Calculated properties

Calculations on Bi<sub>2</sub>Eu<sub>2</sub>RbCs (P4mm) with r2SCAN+rVV10 yield a volume per atom of 46.0 Å3/atom.
Calculations on Ba2ZnBi2 (Cmc21) with r2SCAN+rVV10 yield a volume per atom of 37.7 Å3/atom. Measurements on Ba2ZnBi2 (Ibam) find a volume of 36.96 Å³/atom (200 K, diffraction).
Calculations on MgY<sub>2</sub>Te<sub>3</sub> (R-3c) with r2SCAN+rVV10 yield a volume per atom of 29.2 Å3/atom.
Calculations on AlGa<sub>2</sub>Pd<sub>4</sub>Ca (R-3m) with r2SCAN meta-GGA yield a volume per atom of 16.9 Å3/atom.
Calculations on Co<sub>5</sub>NiMgO<sub>12</sub> (P1) with r2SCAN+U+rVV10 yield a volume per atom of 9.8 Å3/atom.
With r2SCAN+U, we obtain for CoCd<sub>2</sub>PbF<sub>8</sub> (P2/m) a volume per atom of 13.4 Å3/atom.
With r2SCAN meta-GGA, we obtain for SnGa<sub>3</sub>Zn<sub>4</sub>Ba<sub>2</sub> (P-4m2) a volume per atom of 22.8 Å3/atom.
Calculations on C17H15N3 (P-1) with r2SCAN+rVV10 yield a volume per atom of 8.8 Å3/atom.
Calculations on YMgRhSi2 (C2/m) with r2SCAN meta-GGA yield a volume per atom of 18.4 Å3/atom.
With r2SCAN+U+rVV10, we obtain for Ti<sub>6</sub>CBr<sub>12</sub> (P-1) a volume per atom of 24.4 Å3/atom.
Calculations on Ti<sub>3</sub>Hf<sub>2</sub>MgN<sub>6</sub> (C2/m) with r2SCAN meta-GGA yield a volume per atom of 10.3 Å3/atom.
With r2SCAN meta-GGA, we obtain for In<sub>3</sub>MoTi<sub>4</sub> (P4/mmm) a volume per atom of 18.3 Å3/atom.
Calculations on C<sub>15</sub>HF<sub>11</sub>N<sub>2</sub>O<sub>2</sub> (Cmc2<sub>1</sub>) with r2SCAN+rVV10 yield a volume per atom of 11.6 Å3/atom.
Calculations on SnF<sub>3</sub> (C2/c) with r2SCAN meta-GGA yield a volume per atom of 15.7 Å3/atom.
Calculations on Ir<sub>6</sub>Hf<sub>3</sub>Si<sub>5</sub> (Pmmn) with r2SCAN meta-GGA yield a volume per atom of 15.1 Å3/atom.
With r2SCAN meta-GGA, we obtain for Zr4AgZn (P4/mmm) a volume per atom of 20.8 Å3/atom.
Calculations on SnMnTl<sub>2</sub>F<sub>6</sub> (R-3) with r2SCAN+U yield a volume per atom of 17.4 Å3/atom.
With r2SCAN meta-GGA, we obtain for Ti<sub>5</sub>ScC<sub>6</sub> (C2/m) a volume per atom of 10.5 Å3/atom.
Calculations on Tc<sub>2</sub>Cs<sub>5</sub>N<sub>6</sub> (C2/c) with r2SCAN+rVV10 yield a volume per atom of 25.4 Å3/atom.
Calculations on Zn (zinc metal) (C2/m) with r2SCAN meta-GGA yield a volume per atom of 14.4 Å3/atom. Experiment gives Zn (P63/mmc) a volume of 15.21 Å³/atom (diffraction).
Calculations on Cr<sub>2</sub>Mn<sub>4</sub>MgO<sub>12</sub> (C2) with r2SCAN+U+rVV10 yield a volume per atom of 10.7 Å3/atom.
Calculations on Ba6PtAgIn (P312) with r2SCAN meta-GGA yield a volume per atom of 50.5 Å3/atom.
Calculations on ZnCaSrF<sub>6</sub> (P-31c) with r2SCAN meta-GGA yield a volume per atom of 15.5 Å3/atom.
With r2SCAN meta-GGA, we obtain for In<sub>4</sub>Cu<sub>9</sub> (P-43m) a volume per atom of 14.5 Å3/atom.